Crystal  Space group  Case  Method  Result  experiment
C6H14N8NiO2  P21/c, monoclinic  under 8 GPa  rev-vdW-DF2  volume 7.0 Å³ per atom  C6H14N8NiO2 (P21/c) at ambient pressure: volume 8.97 Å³/atom (100 K, diffraction)
Ge2CdBi2  I4/mmm, tetragonal  at the lattice parameters of Sn2CdBi2  DFT (LDA)  theoretical bandgap 0.00 eV  -